HSEsol run on tetragonal K₂Hg₆S₇ (space group No. 113) finished: theoretical band gap = 2.01 eV [experimental value: band gap = 1.51 eV]
GGA-PBE run on K4BeP2 (space group R-3m) finished: theoretical band gap = 1.13 eV
r2SCAN+rVV10 run on tetragonal Au₁₂S₅Br₂ (space group No. 121) finished: theoretical band gap = 1.40 eV
HSE run on orthorhombic CsTlHfO₃ (space group No. 40) finished: theoretical band gap = 3.85 eV
HSE run on SrBeGeO4 (space group Cc) finished: theoretical band gap = 5.85 eV
HSE run on orthorhombic PtGeS (space group No. 29) finished: theoretical band gap = 1.38 eV
HSE run on monoclinic ScHfZrCl₇ (space group No. 5) finished: theoretical band gap = 0.51 eV
HSE run on tetragonal Ba₂VSi₂O₇Br (space group No. 100) finished: theoretical band gap = 3.55 eV
r2SCAN+rVV10 run on trigonal NaTi₂VSe₄ (space group No. 164) finished: theoretical band gap = 0.00 eV
an optimally tuned hybrid with spin-orbit coupling run on monoclinic CsAlAs₂S₅ (space group No. 5) finished: theoretical band gap = 3.87 eV
GGA-PBE run on orthorhombic WIrB (space group No. 62) finished: theoretical band gap = 0.00 eV
r²SCAN run on Sc3GaC (space group Cmcm) finished: theoretical band gap = 0.00 eV
DD-RSH-CAM with spin-orbit coupling run on defect chalcopyrite HgAl₂S₄ finished: theoretical band gap = 3.77 eV
HSE run on RbLi2SbS4 (space group I-42m) finished: theoretical band gap = 3.34 eV
DD-r2SCANH with spin-orbit coupling run on orthorhombic BaP₂N₄ (space group No. 46) finished: theoretical band gap = 5.18 eV
HSE run on orthorhombic SrNb₂O₆ (space group No. 25) finished: theoretical band gap = 3.26 eV [experimental value: SrNb2O6 (P21/c): band gap = 4.18 eV (powder, UV-vis diffuse reflectance absorption edge)]
r²SCAN run on hexagonal Li₃BO₃ (space group No. 176) finished: theoretical band gap = 4.74 eV
r2SCAN+rVV10 run on monoclinic KVMoO₆ (space group No. 8) finished: theoretical band gap = 3.11 eV
QSGW run on orthorhombic Cs₂P₃ (space group No. 69) finished: theoretical band gap = 2.43 eV
HSE run on cubic Sr₃PBr₃ (space group No. 221) finished: theoretical band gap = 2.28 eV
r²SCAN run on trigonal ScVMoCrC₄ (space group No. 156), no spin finished: theoretical band gap = 0.00 eV
r2SCAN+rVV10 run on orthorhombic Ar₂K₃F₃ (space group No. 71) finished: theoretical band gap = 5.98 eV
r2SCAN+U run on rhombohedral ZrP₂O₇ (space group No. 148) finished: theoretical band gap = 5.21 eV
r²SCAN run on monoclinic RbGeICl₂ (space group No. 8) finished: theoretical band gap = 1.60 eV